Calculated properties

- tetragonal Ag$_2$CoSiTe$_4$ (space group I$\bar{4}$2m), +2.4% biaxial strain in the (001) plane: vdW-DF-cx DOS within ~0.2 eV of E$_F$ 0.551 states/eV per atom, near-E$_F$ spin polarization -63.81 %, largest atomic spin magnetic moment 2.185 Bohr magnetons
- SnSb2Te4 (space group R-3m): r2SCAN+rVV10 a-axis length 4.339 angstrom, c lattice constant 42.08 angstrom, mass density 6.336 g/cm³, average nearest-neighbor distance 3.062 angstrom, shortest bond length from Sb to its first coordination sphere 3.007 angstrom, d$_{max}$ from Sb to its first coordination shell 3.190 angstrom [experiment: a = 4.298, c = 41.57 Å (trigonal), density 6.493 g/cm³ (trigonal, calculated from lattice parameters)]
- cubic NpSn$_3$ (space group Pm$\bar{3}$m), +3% biaxial strain in the (001) plane: hybrid DFT (HSE06) magnetization M 0.00 μB/atom
- InGa5AsBi5 (space group P3m1): DFT (PBEsol) average volume per atom 31.1 Å^3/atom
- Sc3Ag2 (space group I4/mmm): PBEsol+SOC calculated band gap E$_g$ 0.00 eV
- tetragonal TaMn$_4$Al$_3$ (space group P4/mmm): WC magnetization M 0.71 μB/atom
- tetragonal Li$_3$SbSe$_4$ (space group I4/mmm): DFT (r2SCAN) average volume per atom 20.6 Å^3/atom
- orthorhombic ZrTiO$_4$ (space group Pmmm), -2.4% uniaxial strain along [010]: DFT (PBEsol) average volume per atom 11.4 Å^3/atom
- orthorhombic RhInCu$_2$ (space group Pmm2): MS-B86bl (remark: doubtful: it includes the strain energy of another functional's geometry) heat of formation 0.00 eV atom⁻¹
- La2Ni3MnGe4 (space group P-4m2): hybrid DFT (HSE06) heat of formation -0.71 eV atom⁻¹
- cubic FeAu$_7$ (space group Fm$\bar{3}$m): DFT (PBEsol) magnetization M 0.40 μB/atom
- Mg2Ge2P3As (space group C2): SCAN0 calculated band gap E$_g$ 2.80 eV
- triclinic Ba$_4$Hg$_2$AsP$_3$ (space group P1), P1 order with 38% unlike pairs: MACE-MPA-0 (machine-learned potential) relative energy vs. the Cm ordering with 44% heteroatomic pairs 3.652 meV atom⁻¹
- tetragonal CsLiZnTe$_2$ (space group I$\bar{4}$m2): WC (remark: without LO-TO splitting) highest phonon wavenumber at q = 0 (without LO–TO splitting) 339 cm-1
- triclinic C$_8$H$_{12}$N$_4$ (space group P$\bar{1}$), -2.4% uniaxial strain along [001]: HSE06+D3 a-axis length 5.341 angstrom, b 6.117 angstrom, c lattice constant 7.313 angstrom, mass density 1.216 g/cm³, average nearest-neighbor distance 1.143 angstrom, shortest bond length from C to its first coordination sphere 1.088 angstrom [experiment: C8H12N4 (P-1): a = 5.422, b = 6.157, c = 7.628 Å (183 K, X-ray diffraction, on the paper's own axes)]
- cubic LiCu$_3$ (space group Pm$\bar{3}$m): DFT (r2SCAN) average volume per atom 11.5 Å^3/atom
- C40 VSi$_2$ (space group P6$_2$22), +0.5% biaxial strain in the (11-20) plane: CHGNet 0.3.0 (machine-learned potential) E$_{strain}$ 0.298 meV atom⁻¹, average in-plane stress (σ$_{xx}$ + σ$_{yy}$)/2 (tensile > 0) 0.796 GPa
- monoclinic La$_3$Ru$_2$Si$_3$ (space group C2/m): PET-OMat-S (machine-learned potential) bulk modulus 64 GPa
- orthorhombic MnFeCd (space group Pnma): DFT (PBEsol) (remark: without LO-TO splitting) highest phonon wavenumber at q = 0 (without LO–TO splitting) 241 cm-1
- Ni12AlP3 (space group P4/mmm), -1.6% biaxial strain in the (100) plane: DFT (r2SCAN) average volume per atom 10.3 Å^3/atom
- SnFeH (space group Pmma): DFT (PBEsol) average volume per atom 11.5 Å^3/atom
- Ag2ZnSiTe4 (space group I-4): SCAN0 average volume per atom 29.3 Å^3/atom
- hexagonal HfO (space group P$\bar{6}$2m), -2% uniaxial strain along [11-20]: hybrid DFT (HSE06) average volume per atom 12.3 Å^3/atom
- tetragonal IrNi$_8$ (space group I4/mmm): DFT (PBEsol) shear sound speed (polycrystalline) 3.133 km s⁻¹, elastic Debye temperature θ$_D$ 470.4 K